Simulation summary

r2SCAN meta-GGA predicts that Cs₂MnFe(CN)₆ (Fm3̄m) (remark: has imaginary modes; without LO-TO splitting) has a maximum zone-center phonon frequency (no LO-TO splitting) of 2183 1/cm.

r2SCAN+rVV10 predicts that Ba₂Sr₂P₂O (I4/mmm) (remark: without LO-TO splitting) has a maximum zone-center phonon frequency (no LO-TO splitting) of 351 1/cm.

r2SCAN+rVV10 predicts that C₂H₅Cl₃O (Pca2₁) (remark: without LO-TO splitting) has a maximum zone-center phonon frequency (no LO-TO splitting) of 3281 1/cm.

r2SCAN+rVV10 predicts that LiY(BH₄)₄ (P4̄2m) (remark: without LO-TO splitting) has a maximum zone-center phonon frequency (no LO-TO splitting) of 2587 1/cm.

r2SCAN meta-GGA gives Sc₂Rh₄ZnGa (P4/mmm) (remark: without LO-TO splitting) a maximum zone-center phonon frequency (no LO-TO splitting) of 300 1/cm.

r2SCAN meta-GGA gives wurtzite LiBr (P63mc) (remark: without LO-TO splitting) a maximum zone-center phonon frequency (no LO-TO splitting) of 340 1/cm. Experiment gives LiBr (Fm-3m) a highest zone-centre phonon of 171 cm⁻¹ (film, 295 K, far-infrared transmission minimum).

r2SCAN+U predicts that Sr₃Co₂NbO₉ (C2) (remark: without LO-TO splitting) has a maximum zone-center phonon frequency (no LO-TO splitting) of 828 1/cm.

r2SCAN meta-GGA gives TiMnIrSi (F4̄3m) (remark: without LO-TO splitting) a maximum zone-center phonon frequency (no LO-TO splitting) of 313 1/cm.

r2SCAN+U gives MnZr₂TaO₈ (C2/m) (remark: without LO-TO splitting) a maximum zone-center phonon frequency (no LO-TO splitting) of 848 1/cm.

r2SCAN meta-GGA predicts that KCd₄P₃ (R3̄m) (remark: without LO-TO splitting) has a maximum zone-center phonon frequency (no LO-TO splitting) of 270 1/cm.

r2SCAN meta-GGA gives Cs₂KCuF₆ (Fm3̄m) (remark: without LO-TO splitting) a maximum zone-center phonon frequency (no LO-TO splitting) of 491 1/cm.

r2SCAN meta-GGA gives Ruddlesden-Popper K₃Zn₂F₇ (remark: without LO-TO splitting) a maximum zone-center phonon frequency (no LO-TO splitting) of 438 1/cm.

r2SCAN+rVV10 gives Cs₂La₂CeS₆ (C2/m) (remark: without LO-TO splitting) a maximum zone-center phonon frequency (no LO-TO splitting) of 273 1/cm.

r2SCAN meta-GGA predicts that AgHfGe₂O₇ (C2) (remark: has imaginary modes; without LO-TO splitting) has a maximum zone-center phonon frequency (no LO-TO splitting) of 918 1/cm.

r2SCAN+rVV10 gives Cd₃Se₂S (Cc) (remark: without LO-TO splitting) a maximum zone-center phonon frequency (no LO-TO splitting) of 279 1/cm.

r2SCAN meta-GGA gives EuCuO₂ (R3̄m) (remark: without LO-TO splitting) a maximum zone-center phonon frequency (no LO-TO splitting) of 639 1/cm.